{"compound": "MnO4V", "space_group": "P21/c", "system": "+0.8% biaxial strain in the (010) plane", "method": "LDA", "magnetization M [μ_B/atom]": 0.58}
{"compound": "HfO6RuSr2", "space_group": "I4/m", "method": "LDA", "magnetization M [μ_B/atom]": 0.20}
{"compound": "MnZnPI", "space_group": "Cm", "system": "+1.5% biaxial strain in the (010) plane", "method": "PBE", "magnetization M [μ_B/atom]": 0.00}
{"compound": "Al4Ni3O12Y", "space_group": "Im-3", "method": "r2SCAN", "magnetization M [μ_B/atom]": 0.05}
{"compound": "FeO8Rb3V2", "space_group": "P-3m1", "method": "PBE+U", "magnetization M [μ_B/atom]": 0.36}
{"compound": "MgMnO6Si2", "space_group": "C2/c", "method": "PBE+U", "magnetization M [μ_B/atom]": 0.00}
{"compound": "Fe2SiSn", "space_group": "P-6m2", "method": "WC", "magnetization M [μ_B/atom]": 0.59}
{"compound": "Heusler Co2MnSi", "space_group": "Fm-3m", "method": "PBE+D2", "magnetization M [μ_B/atom]": 1.25, "measured": "saturation moment per atom 1.242 μB (L2_1 Heusler, 5 K, SQUID magnetometry)"}
{"compound": "CoCuY", "space_group": "Imma", "method": "LDA", "magnetization M [μ_B/atom]": 0.10}
{"compound": "Eu4In2C", "space_group": "I41/amd", "method": "PBE+U", "magnetization M [μ_B/atom]": 4.09}
{"compound": "Co7Ir3", "space_group": "P3m1", "system": "at 2.5 GPa", "method": "rev-vdW-DF2", "magnetization M [μ_B/atom]": 1.14}
{"compound": "CsInVO4", "space_group": "Imm2", "method": "PBE+U", "magnetization M [μ_B/atom]": 0.00}
{"compound": "S4VZr", "space_group": "P-6m2", "system": "+1% biaxial strain in the (0001) plane", "method": "PBE+D3(BJ)", "magnetization M [μ_B/atom]": 0.13}
{"compound": "ScNbFe4", "space_group": "P-6m2", "system": "at 5 GPa", "method": "r2SCAN", "magnetization M [μ_B/atom]": 1.18, "measured": "Sc0.5Nb0.5Fe2 (alloy, P63/mmc) at ambient pressure: saturation moment per atom 0.1433 μB (4 K, magnetometry)"}
{"compound": "Co2NiPt", "space_group": "Cmmm", "system": "-0.75% uniaxial strain along [001]", "method": "vdW-DF-C09", "magnetization M [μ_B/atom]": 1.09}
{"compound": "RbAg2FeO3", "space_group": "Pnma", "method": "PBE+U", "magnetization M [μ_B/atom]": 0.00}